Crystal, Space group, System, Method, Remark, Result, expt.
monoclinic GaB3As3Sb, "Cm, No. 8", -, M11-L, -, calculated bandgap 0.00 eV, -
rhombohedral Mg2Cd3STe4, "R3m, No. 160", -, GGA-PBEsol, -, formation energy per atom -0.60 eV/atom, -
monoclinic SnCuYSe2S, "Cc, No. 9", -, r²SCAN, -, calculated bandgap 1.49 eV, -
trigonal ordered AlAs0.5Sb0.5, "P3m1, No. 156", (0001)-plane biaxial strain: +0.5%, MACE-MPA-0 (machine-learned potential), -, "E_strained − E_unstrained 0.481 meV atom⁻¹; average in-plane normal stress (+ tensile, − compressive) 0.573 GPa", -
Cu3VS3Te, R3m, -, GGA-PBEsol, -, minimum optical phonon frequency ω_min at the Γ point (imaginary modes negative) 81.26 1/cm, -
orthorhombic ordered Ga0.2Al0.8As, "Imm2, No. 44", -, DD-r2SCANH, -, calculated lowest direct band-gap energy E_dir 2.385 eV, -
tetragonal CuNbHf, "P4/nmm, No. 129", -, SCAN, -, DOS within ~0.2 eV of EF 0.781 states/eV per atom, -
Na4AuIBrCl, P2/m, -, DD-r2SCANH, -, calculated bandgap 3.97 eV, -
Al, R-3m, -, SG4, -, V/N 16.1 Å3/atom, Al (Fm-3m): volume 16.60 Å³/atom (diffraction)
rhombohedral LaBr2I, "R-3m, No. 166", -, vdW-DF-cx, -, calculated bandgap 2.03 eV, -
hexagonal Ru6ZrP4, "P-6m2, No. 187", -, GGA-PBEsol, -, formation energy per atom -0.80 eV/atom, -
cubic Co4PtSc, "F-43m, No. 216", -, r²SCAN, -, crystal density 10.18 g/cc; average distance from each atom to its closest neighbor 2.520 Å; lattice parameter along the a axis 6.771 Å; average distance from the Pt site to its 16 nearest neighbors 2.840 Å, -
antimonselite (antimony(III) selenide), -, (100)-plane biaxial strain: -3%, r2SCAN+D3(BJ), -, "E_strained − E_unstrained 12.01 meV atom⁻¹; average in-plane normal stress (+ tensile, − compressive) -2.330 GPa", -
TlBiSTe, R3m, -, GGA-PBEsol, -, formation energy per atom -0.34 eV/atom, -
orthorhombic Al7Ag, "Pmmm, No. 47", -, HSE12s, -, calculated bandgap 0.00 eV, -
chalcopyrite zinc silicon diarsenide, -, -, HSE06, -, calculated bandgap 1.80 eV, "band gap 1.7 eV (chalcopyrite, 298 K)"
Ruddlesden-Popper dibarium stannate, -, [001]–[100] shear strain: +4.5%, PBEsol0, without LO-TO splitting, top zone-centre optical mode 639 1/cm, -
rhombohedral Mg4HgSe2Te3, "R3m, No. 160", -, r²SCAN, -, calculated bandgap 1.22 eV, -
CuGeSbTe, R3m, -, r²SCAN, -, DOS within ~0.2 eV of EF 0.178 states/eV per atom; ⟨vF⟩ 5.012 10⁵ m/s, -
orthorhombic NiY2Si, "Amm2, No. 38", constrained to the Y2IrSi lattice, r²SCAN, -, DOS within ~0.2 eV of EF 0.931 states/eV per atom; ⟨vF⟩ 2.254 10⁵ m/s, -
NbPt3, Pm-3m, -, AM05, -, DOS within ~0.2 eV of EF 1.381 states/eV per atom; ⟨vF⟩ 2.482 10⁵ m/s, -
tetragonal AlAg2Au2, "I4/mmm, No. 139", -, LDA+SOC, -, DOS within ~0.2 eV of EF 0.272 states/eV per atom, -
tetragonal In2BSb3, "I-4m2, No. 119", -, GGA-PBEsol, -, bulk modulus 54 GPa, -
trigonal Mo3SSe5, "P3m1, No. 156", -, rVV10, -, V/N 20.7 Å3/atom, -
orthorhombic HgPb3Te4, "Cmmm, No. 65", -, PET-MAD-S 1.6 (machine-learned potential), -, bulk modulus 40 GPa, -
tetragonal NiPd2PtGe2, "P-4m2, No. 115", -, GGA-PBEsol, -, "elastic tensor component C33 331.3 GPa; elastic tensor component C44 33.32 GPa; polarization-averaged intraband plasma energy 2.898 eV; bare in-plane plasma frequency ωp,ab 3.047 eV; ħω_p,c 2.574 eV; ρ0λ averaged over transport directions 32.54 10⁻¹⁶ Ω m²", -
trigonal W2VTa3C3, "P3m1, No. 156", -, r2SCAN+rVV10, -, formation energy per atom -0.44 eV/atom, -
tetragonal TiKF2Cl2, "P4/mmm, No. 123", -, HSE06, -, net spin moment 0.17 μ_B/atom, -
cubic NbTiBa2O6, "Fm-3m, No. 225", -, GGA-PBEsol, -, Poisson's ratio (Voigt–Reuss–Hill average) 0.254; longitudinal acoustic velocity (polycrystalline average) 7.032 km s⁻¹; polycrystalline transverse sound velocity 4.038 km s⁻¹; Debye temperature from elastic constants 567.7 K, -
trigonal Ga3In3Y2N8, "P3m1, No. 156", -, GGA-PBEsol, -, conduction-band effective mass 0.13 m_e, -
tetragonal ThHfI8, "I-4m2, No. 119", -, CAM-B3LYP+SOC, without LO-TO splitting, top zone-centre optical mode 158 1/cm, -
tetragonal Sr2Ba2P2O, "I4/mmm, No. 139", -, MACE-MPA-0 (machine-learned potential), -, GH 29.51 GPa; modulus of elasticity (Hill average) 73.61 GPa; elastic tensor component C11 108.3 GPa; elastic tensor component C12 28.17 GPa; elastic tensor component C13 23.47 GPa; elastic tensor component C33 76.62 GPa, -